DFT results

SnSi₉ in I4̄, No. 82 | PET-OMAD-S (machine-learned potential) | average volume per atom: 21.2 Å³/atom
LaMn₂Ge₂N in Cmmm, No. 65, -1% biaxial strain in the (001) plane | r²SCAN | average volume per atom: 15.8 Å³/atom
NaRa2O6Br in Fm-3m | LAK | average volume per atom: 14.9 Å³/atom
CsSrBiBr₆ in P312, No. 149, -1.6% biaxial strain in the (11-20) plane | PET-OMat-S+D3(BJ) (machine-learned potential) | average volume per atom: 42.2 Å³/atom
SrAg₂Se₂ in I4/mmm, No. 139 | BLYP | average volume per atom: 25.9 Å³/atom
Ti₄FeS₄ in I4/m, No. 87 | HSE | average volume per atom: 15.5 Å³/atom
β-ZrSi in Cmcm, No. 63 | r²SCAN+SOC | average volume per atom: 17.6 Å³/atom [measured: volume = 17.49 Å³/atom (diffraction)]
ZnTa₃B₈ in P6/mmm, No. 191 | r²SCAN | average volume per atom: 9.3 Å³/atom